Crystal; Symmetry; Theory; Formation enthalpy [eV atom⁻¹]; measured
ZnBeTe2; Pmn21; r2SCAN+rVV10; -0.5; -
VScO4; Cmcm; r2SCAN meta-GGA; -3.1; -
Al2(CN2)3; R-3c; r2SCAN meta-GGA; -0.5; -
Rb2UO4; I4/mmm; r2SCAN meta-GGA; -2.8; formation enthalpy = -1923 kJ/mol (298.15 K, solution calorimetry)
NbNaS6; Cc; r2SCAN meta-GGA; -0.8; -
atokite (SnPd3); -; r2SCAN meta-GGA; -0.5; -
SnNa8P4; Fd-3m; r2SCAN meta-GGA; -0.5; -
quadruple perovskite Fe4Cu3DyO12; Im-3; r2SCAN+U; -1.6; -